Computed values

[PET-OMAD-S (machine-learned potential)] ordered Sn₀.₅Ge₀.₂₅Si₀.₂₅ (P3m1): volume = 27.5 Å³ per atom
[LDA] Sn5Ge2Si3 (R3m): volume = 26.4 Å³ per atom
[LDA] Ti₂AuH₂ (I4/mmm): volume = 10.4 Å³ per atom
[r2SCAN+D3(BJ)] Ta₂Nb₃C₂N₃ (P-6m2): volume = 11.0 Å³ per atom
[LDA] CoNiAg (I4mm): volume = 12.1 Å³ per atom
[PBEsol] NbAl₂Mn₃ (P4/mmm): volume = 13.0 Å³ per atom
[mBEEF] Zr₂Ir₃Ga₂ (R-3m): volume = 17.1 Å³ per atom
[LDA] COS (R3m), at 4.5 GPa: volume = 14.5 Å³ per atom
[HSE06] HfIn₅Pt₄ (C2/m): volume = 20.2 Å³ per atom
[LDA] CdSnGe₂O₆ (R3) (remark: doubtful: it relaxed to a cell whose proportions differ from the given one's by over 8%): volume = 12.2 Å³ per atom
[PET-OMAD-S (machine-learned potential)] LuNaSSe (R-3m): volume = 23.2 Å³ per atom
[GFN1-xTB (tight binding)] wurtzite Si₀.₅Ge₀.₅: volume = 23.2 Å³ per atom
[WC] TaPt2 (I4/mmm): volume = 16.0 Å³ per atom; vs observed: TaPt2 (Cmcm): volume 15.90 Å³/atom (diffraction)
[r²SCAN] Rb₂SeO₂F₄ (I4/mmm): volume = 17.4 Å³ per atom
[LDA] MgZrIrIn (F-43m), +3% biaxial strain in the (001) plane: volume = 17.4 Å³ per atom
[r²SCAN] W7Ge (Pm-3): volume = 15.8 Å³ per atom
[rev-vdW-DF2] Sc2BiSe (R-3m): volume = 23.7 Å³ per atom
[r2SCAN+D4] Al3BN4 (P-43m), at 1.5 GPa: volume = 9.1 Å³ per atom
[OFR2] YCoAl₅ (P4/mmm): volume = 16.8 Å³ per atom
[MACE-MPA-0 (machine-learned potential)] PtNi₃O₆ (R3), under biaxial strain of +2% in the (0001) plane: volume = 10.5 Å³ per atom
[PBEsol] cubic Laves phase NdIr₂: volume = 17.8 Å³ per atom; vs observed: volume 18.33 Å³/atom (diffraction)
[HSE06] ZrMnAu4 (C2/m): volume = 18.0 Å³ per atom
[rVV10] Mo₃S₃Se₂Te (P3m1): volume = 20.6 Å³ per atom
[GFN1-xTB (tight binding)] 3R-MoSe₂ (R3m), -2.4% strain applied along the [0001] axis (remark: doubtful: it relaxed to a cell whose proportions differ from the given one's by over 8%): volume = 19.8 Å³ per atom
[LDA] CsBrF₂ (P6₃/mmc): volume = 27.7 Å³ per atom
[optB86b-vdW] MgB2SiO6 (R-3): volume = 8.3 Å³ per atom
[r²SCAN] BaZnMgTe₃ (Cmcm): volume = 31.3 Å³ per atom
[Stillinger-Weber (force field)] Cd2HgZnSe4 (Cm), -1.6% biaxial strain in the (001) plane: volume = 26.0 Å³ per atom
[HISS] CSi4 (I-4m2): volume = 15.5 Å³ per atom
[r²SCAN] Mg4InNbO8 (F-43m): volume = 11.4 Å³ per atom
[r²SCAN] TaRu2 (P-6m2): volume = 15.0 Å³ per atom
[SevenNet-l3i5 (machine-learned potential)] ordered Mg₀.₇₅Hg₀.₂₅S (Cmmm): volume = 19.1 Å³ per atom